DFT results

Q: What does DFT-PBEsol give for pyrochlore Lu₂O₇V₂ (uniaxial strain ε = -2.4% along [110])?
A: The volume is 11 Å³ per atom.

Q: What does OFR2 give for A15 V3Au (space group Pm-3n) (+2.4% biaxial strain in the (001) plane)?
A: The volume is 14 Å³ per atom.
In the lab, unstrained V3Au (Pm-3m) shows a volume of 15.57 Å³/atom (diffraction).